VSn2PtS8 in P-3m1, No. 164, FM ordering by HSE => net magnetic moment 0.08 μB per atom
K2MnF5 in P4/mmm, No. 123 by PBEsol+SOC (remark: not the ground state) => largest spin moment on one atom 3.642 μB, largest orbital moment on one atom, in size 0.028 μB
TaV3O8 in R-3, No. 148, constrained to the TaIr3O8 lattice by HSE => density of states within about 0.4 eV of the Fermi level 0.141 states/eV per atom, spin polarisation near the Fermi level 100 %, largest spin moment on one atom 1.264 μB
Zr2TiVS8 in P-3m1, at 1 GPa by r2SCAN+D3(BJ)+SOC => largest spin moment on one atom 1.311 μB, largest orbital moment on one atom, in size 0.016 μB
HfMoVS6 in P312, No. 149 by sX-LDA => largest spin moment on one atom 1.961 μB
Cd4La3LuPd8 in R-3m, No. 166 by PBEsol+SOC => density of states within about 0.4 eV of the Fermi level 0.488 states/eV per atom
TiV3Sn2Ge2 in P3m1, No. 156 by r²SCAN (remark: doubtful) => density of states within about 0.2 eV of the Fermi level 0.571 states/eV per atom, spin polarisation near the Fermi level 7.48 %, largest spin moment on one atom 1.592 μB
C6H8Cl4Hg2N2 in P-1, No. 2 by DD-RSH-CAM => calculated smallest direct gap 5.774 eV
GaAl5N5Sb in P3m1 by HSE => calculated band gap 0.00 eV
MnPd5P in P4/mmm, No. 123 by WC => net magnetic moment 0.63 μB per atom [measured: saturation moment per atom = 0.5714 μB (anti-CeCoIn5-type tetragonal, powder, 2 K, isothermal magnetization)]
MnRuRhGe in F-43m, No. 216, (001) plane strained biaxially by -2% by MACE-MPA-0 (machine-learned potential) => energy relative to the unstrained cell 7.988 meV/atom, mean in-plane stress, positive in tension -4.314 GPa
Sr2NaAuO4 in P4/mmm by SevenNet-l3i5 (machine-learned potential) => lowest optical phonon at the zone centre (negative if imaginary) 57.61 cm⁻¹
SbScO3 in R3m, No. 160 by MS2 (remark: doubtful: it includes the strain energy of another functional's geometry) => formation energy -2.54 eV per atom
Ta6V2Pd in Immm, No. 71, +1.5% [010] uniaxial strain, lateral dimensions fixed by BEEF-vdW => density of states within about 0.2 eV of the Fermi level 0.962 states/eV per atom, energy relative to the unstrained cell 3.314 meV/atom, uniaxial stress, positive in tension 4.094 GPa
CrTi2HfC2N2 in Cm, No. 8, ordering with Cm symmetry, 58% of pairs unlike by GGA-PBEsol => density of states within about 0.4 eV of the Fermi level 0.275 states/eV per atom, spin polarisation near the Fermi level -13.54 %, largest spin moment on one atom 2.095 μB, energy relative to the Cm order with 29% unlike pairs 4.818 meV/atom
Sr2Ca2Sb2Se in I4/mmm, No. 139, constrained to the Sr2Ca2Sb2S lattice by r²SCAN => calculated smallest direct gap 1.387 eV
K2CuC2O6 in Fdd2, No. 43 by AM05 => calculated band gap 0.53 eV
GaB2As3 in Imm2, No. 44, constrained to the GaB2P3 lattice by CAM-B3LYP => calculated band gap 3.64 eV
Y3NiZn2Al3 in P-62m, +1% uniaxial strain along [0001] by vdW-DF3-opt1 => density of states within about 0.2 eV of the Fermi level 0.725 states/eV per atom, energy relative to the unstrained cell 0.208 meV/atom, uniaxial stress, positive in tension 0.211 GPa
ZrS2 in Pca2_1, No. 29 by GGA-PBEsol (remark: doubtful) => static dielectric constant 25.4 [measured: ZrS2 (CdI2 type, P-3m1): static permittivity = 34.5 (in the basal plane, 298 K, infrared reflectance)]
CsLaPbF6 in P31c, No. 159, ordering with P3 symmetry, 100% of pairs unlike by HSE => calculated band gap 6.79 eV
β-Ni2P2O7 by HSE => net magnetic moment 0.36 μB per atom
Ta3Pd in Cmmm by GGA-PBEsol => formation energy -0.17 eV per atom
NbO in P4/nmm by vdW-DF3-opt2 => density of states within about 0.2 eV of the Fermi level 0.729 states/eV per atom, mean Fermi velocity 3.388 10⁵ m/s